HSEsol run on Pb2RuTaO6 (P4/mmm), at 10 GPa finished: magnetization M = 0.10 μB/atom
DFT (PBEsol) run on Mn5Co6Si (Immm), under biaxial strain of +3% in the (001) plane finished: magnetization M = 1.75 μB/atom
DFT (PBEsol) run on MnGaGe (P4/nmm), spins alternating (110) planes finished: magnetization M = 0.00 μB/atom [experiment: MnGaGe (P4/nmm): saturation moment per atom 0.5533 μB (4.2 K, saturation magnetization)]
DFT (PBEsol) run on Ba2UNiO6 (Fm-3m) finished: magnetization M = 0.20 μB/atom
DFT (PBEsol) run on Ta2VFe3 (R-3m), spins 120° order (remark: doubtful) finished: magnetization M = 0.00 μB/atom
r2SCAN meta-GGA run on W2MoCrN4 (P-62m) (remark: doubtful) finished: magnetization M = 0.19 μB/atom
PBEsol+SOC run on MnPd4Pt (C2/m) finished: magnetization M = 0.00 μB/atom
DFT (PBEsol) run on SrMnAgP (P4/nmm) finished: magnetization M = 0.38 μB/atom
revPBE0 run on MnGe2SSe2 (Imm2) finished: magnetization M = 0.83 μB/atom
DFT (PBEsol) run on AlVNb2O8 (Cm), ferromagnetic (010) planes stacked antiferromagnetically finished: magnetization M = 0.00 μB/atom
r2SCAN meta-GGA run on Fe2P2O7 (C2/m), -0.5% uniaxial strain along [010] finished: magnetization M = 0.73 μB/atom
HSE12 run on Ca2CrO3I (P4/nmm), at the lattice parameters of Ca2CrO3Br finished: magnetization M = 0.43 μB/atom
r2SCAN meta-GGA run on TaTi3Co12 (Immm), pressure: 4.5 GPa (remark: doubtful) finished: magnetization M = 0.88 μB/atom
DFT-LDA run on mu-Nb6Co7 finished: magnetization M = 0.00 μB/atom
HSE06 hybrid DFT run on LaMnSbO6 (P312), pressure: 9 GPa finished: magnetization M = 0.33 μB/atom
optB88-vdW run on Mn5Au (P-62m) finished: magnetization M = 2.81 μB/atom
r2SCAN meta-GGA run on Rh2CoPtAl4 (R-3m), under biaxial strain of -2% in the (0001) plane finished: magnetization M = 0.20 μB/atom
DFT-LDA run on Fe3Pd5 (P4/mmm) finished: magnetization M = 1.30 μB/atom
r2SCAN meta-GGA run on CrFe2Ni9 (P4/mmm) finished: magnetization M = 1.25 μB/atom
DFT (PBEsol) run on UMn2Sn2 (I4/mmm) (remark: not the ground state) finished: magnetization M = 1.43 μB/atom
PBE+U run on LaMnWO6 (Cc) finished: magnetization M = 0.44 μB/atom
DFT (PBEsol) run on FeIr7 (Fm-3m) finished: magnetization M = 0.00 μB/atom
optPBE-vdW run on cubic perovskite SrFeO3 (Pm-3m) finished: magnetization M = 0.69 μB/atom [experiment: saturation moment per atom 0.7 μB (in a saturating field, 4 K, pulsed-field magnetization along [111])]
r2SCAN meta-GGA run on Co4Ag3 (R-3m), +0.75% uniaxial strain along [11-20] finished: magnetization M = 1.06 μB/atom